With OFR2, we obtain for S2 Sb1 Sc4 [Cmcm] a cell volume per atom of 20.0 Å³ per atom. With PET-OMAD-S (machine-learned potential), we obtain for Hf2V2C3N [C2/m] a cell volume per atom of 10.3 Å³ per atom. Calculations on Ba3 Ga2 Pd2 [Immm] with DFT-r2SCAN yield a cell volume per atom of 30.2 Å³ per atom. Calculations on Pb4 Se5 Sr1 [Immm] with PET-OMAD-S (machine-learned potential) yield a cell volume per atom of 28.8 Å³ per atom. Calculations on Ge2 Ni1 Pd2 Ru1 [P4₂/nmc] with DFT-r2SCAN yield a cell volume per atom of 14.4 Å³ per atom. With PET-OMat-S (machine-learned potential), we obtain for ScHf4Rh5 [P4/mmm] a cell volume per atom of 17.4 Å³ per atom. Calculations on Ca1 Ga1 Pt1 [P6̄m2] with DFT-r2SCAN yield a cell volume per atom of 21.5 Å³ per atom. Measurements on Ca1 Ga1 Pt1 (Pnma) find a volume of 20.14 Å³/atom (diffraction). With DFT-r2SCAN, we obtain for YPt2Al [R-3m] a cell volume per atom of 19.1 Å³ per atom. Calculations on hexagonal diamond elemental silicon with DFT-r2SCAN yield a cell volume per atom of 20.1 Å³ per atom. In experiments on Si (Fd-3m), the volume is 20.02 Å³/atom (298 K, diffraction). Calculations on V12AlGaN2 [R-3] with SevenNet-0 (machine-learned potential) yield a cell volume per atom of 12.8 Å³ per atom. With DFT-PBEsol, we obtain for Al6 Fe1 Ge2 [P6̄2m] a cell volume per atom of 15.7 Å³ per atom. With DFT-PBEsol, we obtain for Mo1 Ta1 [P4/nmm] a cell volume per atom of 16.3 Å³ per atom. Calculations on RuN2 [Pnnm] with DFT-HSE06 yield a cell volume per atom of 8.8 Å³ per atom. With DFT-HSE06, we obtain for Ba1 Cs2 I4 [C2/m] a cell volume per atom of 54.9 Å³ per atom. Calculations on Hf7 Ru2 Ti1 [P1] with PET-MAD-S 1.6 (machine-learned potential) yield a cell volume per atom of 19.6 Å³ per atom. Calculations on As2 Cd1 Li2 Mg1 [P4̄m2] with DFT-PBEsol yield a cell volume per atom of 19.8 Å³ per atom. Calculations on Ba3SrIr4 [Pm] with DFT-PBEsol yield a cell volume per atom of 28.9 Å³ per atom. With DFT-r2SCAN, we obtain for Cd1 Hg1 O2 [R3̄m] a cell volume per atom of 16.6 Å³ per atom. Experiment gives Cd1 Hg1 O2 (C2/m) a volume of 15.04 Å³/atom (diffraction). Calculations on Mg2GeO4 [Fd-3m] with rigid-ion Morse (force field) yield a cell volume per atom of 10.4 Å³ per atom. Experiment gives it a volume of 10.01 Å³/atom (diffraction). With DFT-PBEsol, we obtain for B2 Cd1 O14 P2 Zn5 [P1] a cell volume per atom of 11.3 Å³ per atom. Calculations on CsCl-type CaPd [Pm-3m] with PET-OMat-S (machine-learned potential) yield a cell volume per atom of 22.2 Å³ per atom. With DFT-r2SCAN, we obtain for Ti2TaZn [P4/mmm] a cell volume per atom of 16.6 Å³ per atom. Calculations on In1 Nb8 [I4/mmm] with DFT-PBEsol yield a cell volume per atom of 17.9 Å³ per atom. With DFT-PBEsol, we obtain for Ge2 La3 Ni2 [Immm] a cell volume per atom of 22.8 Å³ per atom. With DFT-r2SCAN, we obtain for Ni1 Ti2 [I4/mmm] a cell volume per atom of 14.4 Å³ per atom. In the lab, Ni1 Ti2 (Fd-3m) shows a volume of 14.94 Å³/atom (diffraction). Calculations on Cd1 S2 Se3 Zn4 [Imm2] with Stillinger-Weber (force field) yield a cell volume per atom of 22.6 Å³ per atom. Calculations on Pb1 S2 Se1 Sn2 [Cmc2₁] with DFT-PBEsol yield a cell volume per atom of 26.0 Å³ per atom. With DFT-HSE06, we obtain for F7 In1 K1 Tl1 [Amm2] a cell volume per atom of 16.0 Å³ per atom. Calculations on Hf1 Ir1 Mo1 Zr1 [F4̄3m] with DFT-HSE06 yield a cell volume per atom of 17.6 Å³ per atom. With DFT-r2SCAN, we obtain for Al3 Fe1 Sc4 [P4/mmm] a cell volume per atom of 18.2 Å³ per atom. With DFT-PBEsol, we obtain for La6 N1 O5 [C2/m] a cell volume per atom of 16.8 Å³ per atom. With MACE-MPA-0 (machine-learned potential), we obtain for hexagonal germanium(IV) oxide a cell volume per atom of 14.4 Å³ per atom. Experiment gives GeO2 (P3221) a volume of 13.54 Å³/atom (298 K, diffraction).